Compound  Space group  Method  Remark  Result  experimental value
Y-Sn compound YSn₃  Cmcm, No. 63  r²SCAN  -  volume per atom 27 Å³/atom  -
Rb2PaI4Cl2  C2/m  r²SCAN+rVV10  -  volume per atom 40 Å³/atom  -
BiPoCl  P3m1, No. 156  r²SCAN+rVV10  -  electric field gradient V_zz at Bi -0.62 ×10²¹ V/m²; electric field gradient asymmetry η at the bismuth nucleus 0.00; magnitude of C_Q(Bi) 6.35 MHz; frequency of the uppermost Bi NQR line 1.06 MHz; electric field gradient V_zz at Po 0.23 ×10²¹ V/m²; electric field gradient asymmetry η at the polonium nucleus 0.00  -
europium diiodide  Pnma, No. 62  r²SCAN+rVV10  -  E_above_hull 0.0 meV per atom; crystal binding energy relative to isolated atoms 3.62 eV/atom; mass density 5.53 g/cc; SOC-corrected formation energy -1.833 eV/atom  EuI2 (P21/c): formation enthalpy -574.6 kJ/mol (298 K, Knudsen effusion); EuI2 (monoclinic, P21/c): density 5.5 g/cm³ (298 K)
SrMg5In7  Imm2  r²SCAN  -  unscreened free-electron (Drude) plasma energy 5.16 eV; lowest of the three principal unscreened plasma energies 4.92 eV; first (lowest) plasmon energy 11.14 eV; plasmonic figure of merit −ε′/ε″ at 633 nm 0.75; percentage of solar radiation absorbed by an opaque slab 22 %; daylight transmittance of a 10 nm film 14 %  -
HfZr12Al3  P4/mmm  r²SCAN  -  elastic stiffness constant C11 133 GPa; elastic stiffness constant C12 75.7 GPa; elastic stiffness constant C13 79.5 GPa; elastic stiffness constant C33 144 GPa; elastic stiffness constant C44 67.3 GPa; elastic stiffness constant C66 73.4 GPa  -
Mg-Sn compound Mg₂Sn₅  P4/mbm, No. 127  r²SCAN  -  elastic stiffness constant C11 62.7 GPa; elastic stiffness constant C12 62.3 GPa; elastic stiffness constant C13 26.5 GPa; elastic stiffness constant C33 90.7 GPa; elastic stiffness constant C44 13.9 GPa; elastic stiffness constant C66 6.2 GPa  -
K₂NF₇  P1̄, No. 2  r²SCAN shifted to the HSE06 gap  -  absorption threshold for vertical transitions at α = 1 μm⁻¹ 4.60 eV; calculated absorption onset relative to the band gap 0.08 eV; absorption threshold for vertical transitions at α = 10 μm⁻¹ 5.04 eV; α at 589 nm (direct transitions only) 0.00 per μm; ideal solar cell efficiency η (thickness L = 0.5 μm, direct absorption) 0.0 %  -
magnesium zinc selenide (MgZn₃Se₄)  I4̄2m, No. 121  GW (G0W0@r²SCAN)  -  calculated E_gap 3.1 eV  -
Sc-Ni-Pt-Au compound Sc₄Ni₂PtAu  R3̄m, No. 166  r²SCAN  -  electric field gradient V_zz at Ni -0.17 ×10²¹ V/m²; electric field gradient asymmetry η at the nickel nucleus 0.00; magnitude of C_Q(Ni) 0.669 MHz; frequency of the uppermost Ni NQR line 0.335 MHz  -
Zr2O  P42/mnm  r²SCAN  elastically unstable  mass density 6.85 g/cc  -
La-Ru-Cu compound La₃Ru₂Cu₄  C2/m, No. 12  r²SCAN  -  unscreened free-electron (Drude) plasma energy 2.83 eV; lowest of the three principal unscreened plasma energies 2.16 eV; first (lowest) plasmon energy 11.17 eV; plasmonic figure of merit −ε′/ε″ at 633 nm 0.04; percentage of solar radiation absorbed by an opaque slab 41 %; daylight transmittance of a 10 nm film 18 %  -
lithium yttrium nickel germanide (LiYNiGe)  F4̄3m, No. 216  r²SCAN  -  first-neighbor distance r(Li–Ge) 2.72 Å; first-neighbor distance r(Li–Y) 2.72 Å; first-neighbor distance r(Y–Ni) 2.72 Å  -
scandium titanium germanide (ScTiGe)  P4/nmm, No. 129  r²SCAN  -  mean net atomic charge of Sc from Bader analysis 1.51 e; mean net atomic charge of Ti from Bader analysis 0.66 e; mean net atomic charge of Ge from Bader analysis -2.17 e  -
lithium rhodanide  Pnma, No. 62  HSE  -  calculated E_gap 4.7 eV  -
calcium zinc arsenide (Ca₂ZnAs₂)  Cmc2₁, No. 36  r²SCAN  -  elastic stiffness constant C44 29.6 GPa; elastic stiffness constant C55 41.4 GPa; elastic stiffness constant C66 41.8 GPa  -
V-Ni-Pt compound VNi₅Pt₂  Pbam, No. 55  r²SCAN  -  bare plasma frequency ω_pl 3.30 eV; rms Fermi velocity ⟨v_F²⟩^(1/2) 1.98 ×10⁵ m/s; bulk resistivity × electron mean free path 11.6 ×10⁻¹⁶ Ω m²; plasma frequency along the direction where it is lowest 2.82 eV; highest plasma frequency ω_p in any direction 3.63 eV; resistivity–mean free path product along the best axis 9.08 ×10⁻¹⁶ Ω m²  -
Y₄AsTe₃  Cmmm, No. 65  r²SCAN+rVV10  -  maximum ρλ over the transport axes 31.5 ×10⁻¹⁶ Ω m²  -
Ba4BiS2  Cmcm  r²SCAN+rVV10  -  magnetization 0.042 T; Fermi-level spin polarization 57 %  -
C10H9F3N2O  P21  r²SCAN+rVV10  -  2p orbital population per N atom (occupied states) 3.5; N 2p-band center vs. VBM (occupied states) -4.87 eV; 2p orbital population per F atom (occupied states) 5.1; F 2p-band center vs. VBM (occupied states) -6.65 eV  -
Ba2Pd6Sb  C2/m  r²SCAN  -  electric field gradient V_zz at Ba 3.06 ×10²¹ V/m²; electric field gradient asymmetry η at the barium nucleus 0.06; magnitude of C_Q(Ba) 17.5 MHz; frequency of the uppermost Ba NQR line 8.74 MHz; electric field gradient V_zz at Sb -2.23 ×10²¹ V/m²; electric field gradient asymmetry η at the antimony nucleus 0.72  -
hafnium titanium selenide (HfTiSe₄)  P2/m, No. 10  r²SCAN+rVV10  -  elastic stiffness constant C46 -3.6 GPa  -
Y-Mg-Cu compound Y₂Mg₃Cu₉  C222, No. 21  r²SCAN  -  ΔE_f -0.1 eV/atom  -
Fe-Rh-Ir compound Fe₆RhIr₅  Cmmm, No. 65  r²SCAN  -  first-neighbor distance r(Fe–Ir) 2.58 Å; first-neighbor distance r(Fe–Rh) 2.59 Å  -